First-principles data

Formula, Symmetry, System, experiment, Theory, Result
monoclinic ordered ScTa0.5Nb0.5Ru2Si2, Pm, strained +3.38% in shear between [001] and [100], -, SCAN, electronic DOS in a window of about ±0.4 eV centered on the Fermi energy 0.474 states/eV per atom
monoclinic ordered Ga0.875Al0.125As, Cm, "(100) biaxial strain, ε = -1%", -, DFT (PBE), mh* (harmonic average over directions) 0.069 m_e; ΔE vs. the undeformed cell 2.274 meV per atom; mean in-plane normal stress in the tension-positive convention -1.527 GPa
rhombohedral Al4WC5, R-3m, -, -, MACE-MPA-0 (machine-learned potential), atomic volume 10.0 Å³/atom
rhombohedral KInS2, R-3m, "(0001) biaxial strain, ε = +0.75%", -, MACE-MPA-0 (machine-learned potential), ΔE vs. the undeformed cell 0.883 meV per atom; mean in-plane normal stress in the tension-positive convention 0.760 GPa
rhombohedral ordered Ta0.8Nb0.2C, R-3m, "(0001) biaxial strain, ε = -1%", -, PET-MAD-S 1.6 (machine-learned potential), atomic volume 11.0 Å³/atom
tetragonal aluminum orthoniobate, P-4m2, -, -, GW (G0W0@PBE), computed minimum direct band gap 3.627 eV
scheelite-type zirconium(IV) silicate, -, "(001) biaxial strain, ε = +0.5%", unstrained ZrSiO4 (I41/a): volume = 10.09 Å³/atom (diffraction), rigid-ion Morse (force field), atomic volume 10.0 Å³/atom
InGaPAs, R3m, +1.2% biaxial strain in the (0001) plane, -, DFT (LDA), (0001) out-of-plane strain -0.635 %
rhombohedral ordered AlIn0.5Ga0.5O3, R3, -, -, revTPSS, computed minimum direct band gap 3.451 eV
rhombohedral HfNb3WC5, R3m, -, -, DFT (PBEsol), ΔEf -0.57 eV atom⁻¹
orthorhombic ordered CsCaCl1.5Br1.5, Pmm2, -, -, PET-MAD-S 1.6+D3(BJ) (machine-learned potential), atomic volume 33.7 Å³/atom
monoclinic ordered MoSe1.25Te0.75, Pm, "(001) biaxial strain, ε = -1%", -, PBE+D3(BJ), computed energy band gap 0.64 eV